Calculated properties

## ordered Ge0.4Si0.6O2 (space group C2), neutral Ge vacancy defect (VGe), 30-atom host supercell, chemical potentials taken from the elemental phases
r²SCAN results
remark: doubtful: it includes the strain energy of another functional's geometry
defect formation enthalpy ΔH_f: 10.5 eV

## MoPt (space group P-6m2), neutral Mo vacancy, under -1% of biaxial strain in the (0001) plane, 36-atom cell
PBEsol results
electronic density of states near the Fermi level (within about 0.4 eV): 0.810 states/eV per atom

## MgCd3SnSiO8 (space group R3m)
PBE results
remark: doubtful: it includes the strain energy of another functional's geometry
formation energy from the elements: -1.7 eV atom⁻¹

## ordered Ta1.5Nb0.5O5 (space group Amm2), neutral O vacancy defect (VO) (site 4 of 6), 28-atom host supercell, chemical potentials taken from the elemental phases
PBEsol results
remark: doubtful: it includes the strain energy of another functional's geometry
defect formation enthalpy ΔH_f: 5.4 eV

## hcp Pd(0001) (space group P63/mmc), film thickness 4.6 Å
PW91 results
electronic density of states near the Fermi level (within about 0.2 eV): 2.334 states/eV per atom

## ScZn3(0001) (space group P63/mmc), film thickness 6.5 Å
PBE results
remark: doubtful
electronic density of states near the Fermi level (within about 0.2 eV): 0.302 states/eV per atom

## ordered GaSe0.5S0.5 (space group P3m1), two-dimensional crystal, 3L
HSE06@PBE results
remark: doubtful
electron affinity: 3.4 eV

## InGa3Se4 (space group P3m1)
LDA results
calculated largest energy gap near the Fermi level: 0.449 eV
calculated HOMO-LUMO energy gap ΔE_HL: 0.449 eV

## TiWC (space group P3m1)
PET-OMAD-S (machine-learned potential) results
cell volume per atom: 12 Å3/atom

## Fe2PtNi(010) (space group C2/m), film thickness 4.0 Å
PBE results
work function Φ: 4.6 eV

## ordered GaP0.4As0.6 (space group Imm2)
r²SCAN results
electron effective mass m*: 0.08 mₑ

## wurtzite MgO(11-20) (space group P63mc), film thickness 13.2 Å
r²SCAN results
surface energy γ: 1.6 J/m2
observed: MgO (Fm-3m): surface energy = 1.2 J/m² (single crystal, solid-vapour)

## ordered Sn0.25Si0.75(001) (space group Pmma), slab thickness 11.4 Å, H-passivated
PBEsol results
work function Φ: 3.9 eV

## phenacite-type Ge3N4(0001), film thickness 7.7 Å
PBE0@PBE results
ionization potential (IP): 7.2 eV

## Ga4AlP4N (space group Cm)
PBEsol results
hole effective mass m_h* harmonically averaged over directions: 0.374 mₑ
enthalpy of mixing ΔH_mix from the Imm2 end members Ga4AlP5 and Ga4AlN5: 129.8 meV/atom

## NaFeAs (space group P4/nmm), (100) surface, 9.7 Å film
LDA results
remark: doubtful
surface energy γ: 1.3 J/m2

## Zr4CN3 (space group P2/m), Se incorporated on the N sublattice (SeN) (site 1 of 3), 1 out of 12
r²SCAN results
cell length a: 5.622 Å
b: 3.248 Å
c: 5.634 Å
mean distance between the dopant and its 6 nearest neighbours: 2.544 Å
atomic volume change ΔΩ/Ω_0: 4.336 %

## GeSb2Se2Te2, neutral antisite Te on the Se sublattice (TeSe) (3-fold site) in a sheet, simulation box of 28 atoms
PBE results
remark: doubtful
ionization potential (IP): 5.5 eV

## SnGe2 (space group P-6m2), neutral Ge-on-Sn antisite (next to 3 Ge and 1 Sn), 36-atom cell, Sn-rich
PBEsol results
remark: doubtful: it includes the strain energy of another functional's geometry
defect formation enthalpy ΔH_f: 0.0 eV

## ordered Cs0.5Rb0.5Cl (space group P-3m1)
HSE06@PBE results
calculated energy band gap: 6.3 eV

## FeNi (space group Pm-3m)
MEAM (force field) results
remark: doubtful: the cell and its end members may not have kept one structure
enthalpy of mixing ΔH_mix with respect to pure Im-3m iron and Im-3m nickel: -65.76 meV/atom

## ilmenite NaNbO3
PBEsol results
cell volume per atom: 13 Å3/atom
observed: volume = 12.83 Å³/atom (diffraction)

## MgZnSiGeO6 (space group R3)
MACE-MPA-0 (machine-learned potential) results
bulk modulus B: 162 GPa

## ordered PtS0.4Se1.6 (space group P1)
r²SCAN results
electronic density of states near the Fermi level (within about 0.4 eV): 0.173 states/eV per atom

## MnFeNi2 (space group Pmmm)
SevenNet-0 (machine-learned potential) results
remark: not the ground state
softest optical mode frequency at q = 0 (negative if unstable): 112.0 cm^-1

## 2H-SnS2, two-dimensional crystal, 4L
PBE+D3(BJ) results
electron affinity: 5.2 eV
observed: SnS2 (P-3m1): electron affinity = 4.16 eV (single crystal, 300 K, slight surface contamination, possible band bending, XPS and IPES)

## InN(11-20), film thickness 5.3 Å
PET-OMat-S (machine-learned potential) results
surface energy γ: 1.3 J/m2

## Zr3Se4S2, two-dimensional crystal
PBE results
ionization potential (IP): 5.9 eV

## InAlCO (space group P3m1), (11-20) surface, 3.4 Å film
PBEsol results
surface energy γ: 1.1 J/m2

## In3GaSb4 (space group P-43m)
PET-OMat-S (machine-learned potential) results
bulk modulus B: 37 GPa

## HfSiC2(11-20) (space group P63mc), film thickness 8.3 Å
PBEsol results
calculated energy band gap: 1.0 eV

## 1T-HfS2
PBE0@PBE results
calculated smallest valence-to-conduction band gap at the same k-point: 3.451 eV